Calculated properties

We ran GGA-PBEsol on Cs2Li2RhO4 (Immm) (+2% biaxial strain in the (001) plane) and found that its V/N is 16.1 Å³/atom.
When Cr4LaSe8 (R-3m) (alternating spin-up and spin-down (10-10) planes) is calculated with GGA-PBEsol, the V/N is 23.0 Å³/atom.
We ran TPSS on AgTa3 (Cmmm) (at 8 gigapascals) and found that its V/N is 17.0 Å³/atom.
We ran GGA-PBEsol on BrI2PbTl (Pmmm) and found that its V/N is 40.7 Å³/atom.
We ran GGA-PBEsol on VCo3 (P63/mmc) (-1.5% biaxial strain in the (0001) plane) and found that its V/N is 10.2 Å³/atom. In the lab, unstrained VCo3 (P6/mmm) shows a volume of 11.21 Å³/atom (diffraction).
When Ca2PtZn2 (Immm) is calculated with GGA-PBEsol, the V/N is 21.0 Å³/atom.
We ran GGA-PBEsol on CrSbZr (Pnma) and found that its V/N is 18.7 Å³/atom.
When 84R-silicon carbide is calculated with PET-OMat-S+D3(BJ) (machine-learned potential), the V/N is 10.3 Å³/atom. In the lab, it shows a volume of 10.36 Å³/atom (diffraction).